Compound  Symmetry  Case  lab value  Functional  Volume [Å³ per atom]
trigonal RbScS2O8  P-3m1, no. 164  -  -  DFT (r2SCAN)  15.9
orthorhombic BaScAgTeSe2  Cmc21, no. 36  -  -  DFT (r2SCAN)  27.5
AuHSe  Aem2  -  -  HSE06+D3(BJ)  19.3
rhombohedral Na2CaPbBr6  R3, no. 146  -  -  hybrid DFT (HSE06)  32.9
monoclinic Ba2Bi2O2Te2S  C2/m, no. 12  -  -  SevenNet-0 (machine-learned potential)  29.1
ScNiGe  P-62m  -  -  r2SCAN+rVV10  15.3
ZrPt2Ni  P4/mmm  -  -  DFT (PBEsol)  14.9
Pd3In  Pm-3m  +0.8% uniaxial strain along [110]  -  WC  15.9
Ga2AlP2N  Cm  -  -  DFT-LDA  16.6
hexagonal Hf2GeN  P63/mmc, no. 194  -  -  DFT (r2SCAN)  15.2
triclinic MgGaAlSeS2Te  P1, no. 1  -  -  DFT (r2SCAN)  25.6
LaPdMnGe2  I-4m2  -1% biaxial strain in the (110) plane  -  SevenNet-0 (machine-learned potential)  19.3
Cd4Hg2Se4TeS  Cm  -  -  r2SCANh+SOC  29.1
rhombohedral C  R-3m, no. 166  +3.6% [0001] uniaxial strain  unstrained C (Fd-3m): volume 5.67 Å³/atom (293 K, diffraction)  DFT-LDA  9.2
B1 YN  -  -  volume 14.50 Å³/atom (diffraction)  optB88-vdW  14.7
3R-NbSe2  R3m  -1% uniaxial strain along [11-20]  unstrained NbSe2 (R3m): volume 21.62 Å³/atom (diffraction)  optB88-vdW  22.7